Simulation summary

DFT (PBEsol) run on TaIrCo2 [P4/mmm, tetragonal] finished: volume = 12.7 Å³/atom
PET-MAD-S 1.6 (machine-learned potential) run on D023 HfAl3, +0.75% (100) biaxial strain finished: volume = 17.0 Å³/atom
r2SCAN meta-GGA run on BaLa2TiO6 [R32, rhombohedral], at 8 gigapascals finished: volume = 16.2 Å³/atom
PET-OMat-S (machine-learned potential) run on HfTi3Si4 [Pm, monoclinic], -0.5% (001) biaxial strain finished: volume = 15.5 Å³/atom
RPBE run on ZrTi2N2O [I4mm, tetragonal] finished: volume = 10.9 Å³/atom
PET-OMat-S (machine-learned potential) run on HfTa2NbN4 [P-6m2, hexagonal], +3.6% (0001) biaxial strain finished: volume = 11.5 Å³/atom
DFT (PBEsol) run on Ag3Sb [Pmm2], +1.5% biaxial strain in the (001) plane finished: volume = 19.1 Å³/atom; vs experiment: unstrained Ag3Sb (Pmm2): volume = 18.93 Å³/atom (diffraction)
DFT (PBE) run on Ge4S2SeTe [I-4m2, tetragonal] finished: volume = 22.7 Å³/atom
r2SCAN meta-GGA run on AuTe2I [Pmma], -1.5% biaxial strain in the (010) plane finished: volume = 31.2 Å³/atom; vs experiment: unstrained AuTe2I (Pmma): volume = 30.24 Å³/atom (diffraction)
PBE+D3(BJ) run on InTe [R3m, rhombohedral] finished: volume = 35.2 Å³/atom; vs experiment: InTe (Fm-3m): volume = 29.22 Å³/atom (diffraction)
DFT (PBEsol) run on HfZrO4 [Pmmn, orthorhombic], +2% (001) biaxial strain finished: volume = 11.3 Å³/atom
DFT (PBE) run on SrCaFeNbO6 [F-43m, cubic] finished: volume = 12.1 Å³/atom
MACE-MPA-0 (machine-learned potential) run on BaSnO3 [Imma, orthorhombic] finished: volume = 14.6 Å³/atom; vs experiment: BaSnO3 (Pm-3m): volume = 13.87 Å³/atom (diffraction)
GFN1-xTB (tight binding) run on Al4SbP3 [P-43m, cubic] finished: volume = 22.1 Å³/atom
SevenNet-l3i5 (machine-learned potential) run on GeSb2S4 [I-4m2, tetragonal] finished: volume = 23.8 Å³/atom
SevenNet-0 (machine-learned potential) run on Li3SbO4 [I4/mmm, tetragonal] finished: volume = 9.6 Å³/atom; vs experiment: Li3SbO4 (P2/c): volume = 9.49 Å³/atom (293 K, diffraction)